Computed values

As measured, HfO2 (P21/c) has a volume of 11.53 Å³/atom (diffraction). At the r2SCAN+SOC level, HfO2 (P42/nmc) shows a mean atomic volume of 11 Å³ per atom.
At the SevenNet-0 (machine-learned potential) level, InGa2PBi2 (I-4m2) (uniaxial strain ∥ [100]: -1%) shows a mean atomic volume of 30 Å³ per atom.
At the r2SCAN meta-GGA level, RuTiO3 (R3c) (at 7.5 GPa) shows a mean atomic volume of 10 Å³ per atom.
When CdSe (P63mc) is measured, the volume is 28.05 Å³/atom (diffraction). According to PBE+D3(BJ), zinc-blende CdSe has a mean atomic volume of 29 Å³ per atom.